Simulation summary

DFT-PBEsol gives AlLu$_{2}$O$_{6}$Y (R$\bar{3}$, #148) an E$_{form}$ of -3.36 eV per atom. r²SCAN+D3(BJ)-ATM predicts that Ca$_{3}$CdO$_{4}$ (Pmmm, #47) (biaxial ε$_{∥}$ = -1.5%, (001) plane) has a static dielectric constant of 13.7. DFT-PBEsol predicts that LiMg2AlO4 (I-42m) has an atomic volume of 11.1 Å^3/atom. HSE12s gives Cu$_{5}$Rh (Cmmm, #65) a Debye temperature (elastic) of 321.0 K. DFT (LDA) predicts that TiCu5Sb (P4/mmm) has an E$_{form}$ of 0.12 eV per atom. BLYP predicts that AlBi₂CrO₆ (R3) (using the Bi₂CrGaO₆ cell parameters) has a total magnetic moment per atom of 0.30 Bohr magnetons per atom. Experimentally, HfS2 (P-3m1) has a band gap of 1.99 eV (1T, CdI2-type, 300 K, optical absorption). optB88-vdW predicts that 1T-HfS2 (P-3m1) has a computed E$_{gap}$ of 1.03 eV. SOGGA11 gives CNb$_{2}$Si$_{2}$Sr (P4/mmm, #123) an atomic volume of 18.5 Å^3/atom. LDA (VWN)+SOC predicts that 2H-niobium disulfide (P6$_{3}$/mmc, #194) (biaxial ε$_{∥}$ = -2.4%, (0001) plane) has an average DOS within approximately ±0.2 eV of the Fermi level of 0.832 states/eV per atom. PET-OMAD-S (machine-learned potential) gives CdHg$_{2}$Se$_{5}$Zn$_{2}$ (I$\bar{4}$m2, #119) (remark: without LO-TO splitting) a highest optical phonon frequency at Γ of 213 cm-1. DFT-r2SCAN gives SnGe5Si2 (I-4) a computed E$_{gap}$ of 0.45 eV. DFT-PBEsol predicts that FHOZn (R3m, #160) (R3m starting geometry) has a lowest optical-branch frequency at the BZ center (negative for an imaginary mode) of 148.8 cm-1, an average electronic part of the relative permittivity of 2.804, a polarization-averaged long-wavelength refractive index of 1.675 and a Δn (n$_{e}$ − n$_{o}$) of -0.069. Experiment gives Y2O3 (Ia-3) an electronic permittivity of 3.72 (square of refractive index) and a refractive index of 1.92 (mean index). DFT-r2SCAN predicts that yttrium oxide (Pbcn, #60) has a lowest optical-branch frequency at the BZ center (negative for an imaginary mode) of 98.17 cm-1, an average electronic part of the relative permittivity of 3.989 and a polarization-averaged long-wavelength refractive index of 1.997. DFT-r2SCAN gives Co$_{4}$Si$_{4}$TaZr (Cmmm, #65) (biaxial ε$_{∥}$ = +1.6%, (001) plane) a lowest optical-branch frequency at the BZ center (negative for an imaginary mode) of 98.54 cm-1. WC+SOC gives Ta2Ru (I4/mmm) an average DOS within approximately ±0.2 eV of the Fermi level of 0.928 states/eV per atom and an average Fermi velocity of 3.664 10⁵ m/s. PET-OMAD-S (machine-learned potential) predicts that AuMgP (P4/nmm, #129) has an atomic volume of 17.6 Å^3/atom. DFT-r2SCAN gives Ge$_{3}$Mg$_{4}$N$_{8}$Sn (P1, #1) a Sn–neighbour distance averaged over the 4 closest atoms of 2.050 Å. DFT-r2SCAN gives Cu₂SnSTeSe (No. 4) a Se–neighbour distance averaged over the 4 closest atoms of 2.463 Å and a Te–neighbour distance averaged over the 4 closest atoms of 2.621 Å. HSE12s gives TiW (P4/nmm, #129) a computed E$_{gap}$ of 0.00 eV. DFT-PBEsol gives BaBeGeO$_{4}$ (Cm, #8) an atomic volume of 14.4 Å^3/atom. DFT-HSE06 predicts that B$_{3}$CPd$_{8}$ (P422, #89) has an atomic volume of 11.7 Å^3/atom. DFT-HSE06 predicts that SrIr2O6 (P-31m) (+1.8% shear strain between [11-20] and [1-100]) has a total magnetic moment per atom of 0.00 Bohr magnetons per atom. vdW-DF2 gives ordered Al$_{0.5}$Ga$_{0.5}$O (Cc, #9) an E$_{form}$ of -2.38 eV per atom. DFT (LDA) gives AsIn$_{2}$N (P3m1, #156) (biaxial ε$_{∥}$ = -3%, (10$\bar{1}$0) plane) an atomic volume of 20.3 Å^3/atom.